First-principles data

| crystal | symmetry | system | theory | remark | volume per atom [Å³/atom] | expt. |
|---|---|---|---|---|---|---|
| rock-salt yttrium monotelluride | Fm$\bar{3}$m, #225 | - | SOGGA11 | - | 29.3 | volume 28.57 Å³/atom (diffraction) |
| SnSi8C | R3m | at 6 GPa | MACE-MPA-0 (machine-learned potential) | - | 18.5 | - |
| zirconium disulfide (ZrS$_{2}$) | R$\bar{3}$m, #166 | - | rVV10 | - | 25.0 | - |
| Co3NiGe4 | C2/m | - | r2SCAN meta-GGA | - | 13.0 | - |
| Ba$_{4}$CuAuBi$_{2}$ | P4/mmm, #123 | - | BEEF-vdW | - | 37.6 | - |
| AuPd$_{3}$ | Cmmm, #65 | under an applied pressure of 4.5 GPa | EAM (force field) | - | 14.9 | - |
| C6H4S4 | P21/c | - | PET-MAD-S 1.6+D3(BJ) (machine-learned potential) | - | 13.2 | volume 13.96 Å³/atom (150 K, diffraction) |
| Sn$_{2}$PtS$_{3}$Se$_{3}$ | P3m1, #156 | -0.5% axial strain in the [1$\bar{1}$00] direction | HSE06+D3 | - | 23.2 | - |
| AgCuAl2S4 | I-42m | at 20 GPa | r2SCAN meta-GGA | - | 16.6 | - |
| Fe$_{2}$CoGe | F$\bar{4}$3m, #216 | -2% (110) biaxial strain | r2SCAN meta-GGA | - | 11.3 | - |
| C$_{8}$H$_{26}$Al$_{2}$N$_{4}$ | P$\bar{1}$, #2 | +1% (001) biaxial strain | r²SCAN+D3(BJ) | - | 8.3 | - |
| Hf$_{3}$Ni$_{4}$Ge$_{4}$ | Immm, #71 | - | DFT (PBEsol) | - | 14.5 | - |
| Ba$_{2}$ZnAl | Imm2, #44 | -0.75% (100) biaxial strain | MACE-MPA-0 (machine-learned potential) | - | 32.7 | - |
| TiMo$_{5}$Ir$_{2}$ | P$\bar{4}$m2, #115 | +3% axial strain in the [100] direction | r2SCAN meta-GGA | - | 15.6 | - |
| InGa$_{6}$As$_{3}$Sb$_{4}$ | R3m, #160 | - | r2SCAN meta-GGA | - | 27.1 | - |
| Cr$_{6}$GaGe | Pm$\bar{3}$, #200 | - | r2SCAN meta-GGA | - | 11.7 | - |
| Ta4RuFe3 | P4/mmm | - | r2SCAN meta-GGA | - | 14.8 | - |
| MgGeO3 | R3 | -3.6% biaxial strain in the (0001) plane | PET-OMAD-S+D3(BJ) (machine-learned potential) | - | 9.0 | unstrained MgGeO3 (C2/c): volume 10.88 Å³/atom (293 K, diffraction) |
| Gd$_{3}$Te$_{2}$F$_{4}$ | I4/mmm, #139 | - | DFT (PBEsol) | - | 19.0 | - |
| CdZnSnO$_{4}$ | Pmma, #51 | -2% axial strain in the [001] direction | MACE-MPA-0 (machine-learned potential) | - | 13.3 | - |
| C$_{12}$H$_{24}$N$_{2}$Te$_{2}$ | P$\bar{1}$, #2 | - | rVV10 | - | 9.8 | - |
| Ti$_{2}$PdNiSi$_{4}$ | Pm, #6 | -1.2% axial strain in the [010] direction | HSE06 hybrid DFT | - | 13.5 | - |
| SnSi5C2 | Pmm2 | - | vdW-DF-cx | - | 14.9 | - |
| Ag2CdGeSe3Te | Cm | - | DFT (PBEsol) | - | 27.0 | - |
| Pt2Se3 | R-3m | - | r²SCAN+rVV10 | - | 20.3 | - |
| Sc5Ga4 | C2/m | - | GAM | - | 19.8 | - |
| RuIrNi$_{2}$Al$_{4}$ | Pmm2, #25 | +2.25% (001) biaxial strain | PET-OMat-S (machine-learned potential) | - | 13.2 | - |
| Hf$_{2}$FeN | P6$_{3}$/mmc, #194 | - | PET-OMat-S (machine-learned potential) | - | 14.4 | - |
| PbSnHgSe$_{3}$ | Imm2, #44 | - | r2SCAN meta-GGA | - | 26.8 | - |
| Ba$_{2}$MnVO$_{6}$ | Fm$\bar{3}$m, #225 | under an applied pressure of 10 GPa | r2SCAN meta-GGA | doubtful | 11.4 | - |
| Ni2V2Si3Ge | P4mm | - | DFT (PBEsol) | - | 12.1 | - |
| SeOCl$_{2}$ | P2$_{1}$/m, #11 | under an applied pressure of 2 GPa | MACE-MPA-0+D3(BJ) (machine-learned potential) | doubtful: it relaxed to a cell whose proportions differ from the given one's by over 8% | 22.2 | - |